According to r2SCAN, antiperovskite Mn3GaC (space group Pm-3m) (spins ferromagnetic) has a net spin moment of 1.63 μB/atom. Experimentally, Mn3GaC (cubic perovskite, Pm-3m) has a saturation moment per atom of 0.852 μB (ferromagnetic cubic phase).

According to PBEsol0, rhombohedral KLiNb2O6 (space group R3) has a calculated E_g^dir of 4.832 eV.

According to PBE, rhombohedral ordered Ge0.4Si0.6 (space group R-3m) (remark: doubtful: the gap is so narrow that the bands may be inverted) has an electron effective mass of 0.29 mₑ.

According to PBEsol, monoclinic InGa5N6 (space group Cm) (-0.5% biaxial strain in the (001) plane) has a unit-cell edge length a of 11.92 angstrom, a b-axis lattice constant of 3.217 angstrom, a lattice parameter c of 7.730 angstrom, a crystallographic density D_x of 6.354 g/cc, an average nearest-neighbour interatomic distance of 1.952 angstrom and a minimum first-shell distance around N of 1.913 angstrom.

According to MACE-MPA-0 (machine-learned potential), orthorhombic PbFe2O4 (space group Ama2) (remark: not the ground state) has an average volume per atom of 16.7 A^3/atom.

At the PBE+D3(BJ) level, As2O2BrI (space group P4mm) shows an average volume per atom of 18.8 A^3/atom.

According to PET-OMAD-S (machine-learned potential), monoclinic NaLiTaNbO6 (space group C2) (-0.5% uniaxial strain along [001]) has an average volume per atom of 12.9 A^3/atom.

According to HSE06@PBE, orthorhombic Sr2ZrPbO6 (space group Pmm2) has a calculated E_g^dir of 2.820 eV.

According to PBEsol, monoclinic ordered Ge0.5Si0.5O2 (space group P21/c) (+1.5% uniaxial strain along [001]) has a unit-cell edge length a of 5.140 angstrom, a b-axis lattice constant of 4.288 angstrom, a lattice parameter c of 5.195 angstrom, a crystallographic density D_x of 5.255 g/cc, an average nearest-neighbour interatomic distance of 1.791 angstrom and a minimum first-shell distance around Si of 1.757 angstrom.

According to SevenNet-0 (machine-learned potential), cubic CuAlCr4S8 (space group F-43m) (at 3 GPa) has an average volume per atom of 17.1 A^3/atom.

According to r2SCAN, Pb2SnTiO6 (space group Pmm2) has an E_form of -2.05 eV per atom.

According to LDA, GeSi3 (space group Pmn21) (-1.5% biaxial strain in the (001) plane) has an average volume per atom of 19.7 A^3/atom.

According to MACE-MPA-0 (machine-learned potential), orthorhombic HfZrTi2O8 (space group Pmm2) (+1.5% shear strain between [001] and [010]) has a ΔE vs. the undeformed cell of 0.133 meV per atom and a stress in shear of 0.308 GPa.

At the PBE+D3 level, monoclinic ordered Ga0.25Al0.75N (space group Cm) shows a hole effective mass (harmonic mean over directions) of 0.664 mₑ.

According to r²SCAN+rVV10, HfMoSe3Te (space group P3m1) (+3.38% shear strain between [11-20] and [0001]) has an average nearest-neighbour interatomic distance of 2.636 angstrom, a minimum first-shell distance around Te of 2.870 angstrom and a largest Te–ligand distance in the first coordination shell of 2.879 angstrom.

At the CHGNet 0.3.0 (machine-learned potential) level, CuFeV4O12 (space group P-1) (+1% uniaxial strain along [100]) shows an average volume per atom of 13.5 A^3/atom.

According to PBE+D3(BJ), GeF2 (space group Pnma) (+1.5% biaxial strain in the (001) plane, other dimensions held) (remark: doubtful) has a hole effective mass (harmonic mean over directions) of 5.874 mₑ.

At the LDA level, MnVP2 (space group Pmn21) (-3% uniaxial strain along [100]) shows a calculated bandgap energy of 0.00 eV.

According to MACE-MPA-0 (machine-learned potential), cubic Y2Pb2O7 (space group Fd-3m) has an average volume per atom of 14.4 A^3/atom.

According to PBEsol, α-ZrSi (space group Pnma) has an E_form of -1.03 eV per atom. In experiments on ZrSi (Pnma), the formation enthalpy is -37 kcal/mol, or -0.802 eV/atom (FeB type, 298 K).

According to LDA+SOC, trigonal SnTe2 (tin ditelluride) (space group P-3m1) has an electronic DOS in a window of about ±0.2 eV centered on the Fermi energy of 0.550 states/eV per atom and a ⟨v_F⟩ of 9.244 10⁵ m/s.

According to PBEsol, hexagonal CdS (cadmium monosulfide) (space group P63/mmc) (+1% uniaxial strain along [11-20]) has a mean transverse strain ε_trans of -0.352 %.

According to PBE+D3, wurtzite HgTe (space group P63mc) has an average volume per atom of 35.6 A^3/atom. Measurements on HgTe (F-43m) find a volume of 34.01 Å³/atom (diffraction).

At the PBEsol level, C15 Laves phase BaPd2 (space group Fd-3m) (+2.4% biaxial strain in the (001) plane, other dimensions held) shows a calculated bandgap energy of 0.00 eV.

According to PBEsol, Ni (nickel) has an elastic stiffness c12 of 187.3 GPa, an elastic stiffness c44 of 151.6 GPa, a maximum spin magnetic moment on a single atom of 0.662 Bohr magnetons, a VRH Poisson's ratio of 0.297, a longitudinal sound velocity v_l (polycrystalline) of 6.348 km s⁻¹ and a transverse acoustic velocity v_T in polycrystalline form of 3.413 km s⁻¹. As measured, Ni (Fm-3m) has a C12 of 147.3 GPa (cubic, single crystal, 298 K), a C44 of 123 GPa (single crystal, mean of published measurements), an ordered moment of 0.6 μB (for Ni, reduced to saturation at 0 K), a Poisson's ratio of 0.3 (fcc), a longitudinal speed of sound of 6040 m/s (298 K) and a transverse speed of sound of 2.96 km/s (293 K, isotropic solid).

At the PBE+rVV10L+U level, orthorhombic CdMnTe2 (space group Cmmm) (-1% biaxial strain in the (100) plane) shows a net spin moment of 0.00 μB/atom.

According to PET-MAD-S 1.6 (machine-learned potential), rhombohedral ordered Sc0.8In0.2N (space group R-3m) has an average volume per atom of 11.5 A^3/atom.

At the PET-MAD-S 1.6 (machine-learned potential) level, Heusler AuCuZn2 (space group Fm-3m) shows an average volume per atom of 14.1 A^3/atom. When it is measured, the volume is 14.26 Å³/atom (diffraction).

According to PBEsol+U, monoclinic HfV3O8 (space group P2/m) has a maximum spin magnetic moment on a single atom of 1.096 Bohr magnetons.

At the GLLB-SC level, monoclinic HfSnTe2Se2 (space group C2) (+1.5% uniaxial strain along [100]) shows an electron effective mass of 0.53 mₑ.

According to WC, cubic Co2VSi (space group Fm-3m) has a net spin moment of 0.69 μB/atom.

According to PBEsol, HfSiO4 (space group Fmmm) (+2.4% biaxial strain in the (100) plane) has a unit-cell edge length a of 5.425 angstrom, a b-axis lattice constant of 13.85 angstrom, a lattice parameter c of 15.32 angstrom, a crystallographic density D_x of 3.122 g/cc, an average nearest-neighbour interatomic distance of 1.732 angstrom and a minimum first-shell distance around Hf of 1.916 angstrom. As measured, unstrained HfSiO4 (hafnon, zircon type, I41/amd) has a density of 6.976 g/cm³ (from X-ray cell).